DFT results

- antifluorite dipotassium telluride, +2.25% [001]/[110] shear strain: B3PW91 theoretical Eg 3.58 eV
- hexagonal NbW₄MoC₆ (niobium tungsten molybdenum carbide) (P-6m2), (0001) in-plane biaxial strain of -3%: DFT-PBE theoretical Eg 0.00 eV
- h-BN (P63/mmc), -3% biaxial strain in the (0001) plane, other dimensions held: GW (G0W0@PBE) theoretical Eg 5.48 eV; vs measured: unstrained BN (hexagonal, P63/mmc): band gap 6.0 eV
- orthorhombic SnZrN₂ (tin zirconium nitride) (Ima2): HSE06@PBE theoretical Eg 2.14 eV
- trigonal Ga₂NSb (P3m1): LAK theoretical Eg 0.00 eV
- orthorhombic ordered Ge₀.₃₇₅Si₀.₆₂₅ (Pmm2), +4.5% equibiaxial strain in (001), other strain components zero: DFT-HSE06 (remark: doubtful: the step to a band edge, which was taken from another method's bands, may not hold here) theoretical Eg 0.78 eV
- rhombohedral ordered InP₀.₄As₀.₆ (R3m): HSEsol theoretical Eg 0.61 eV; vs measured: InP0.4As0.6 (alloy, F-43m): band gap 0.79 eV (film, 77 K, photoluminescence)
- monoclinic Ba₃Sn₂As₄ (barium tin arsenide) (P2₁/c): HSE06@PBE theoretical Eg 1.19 eV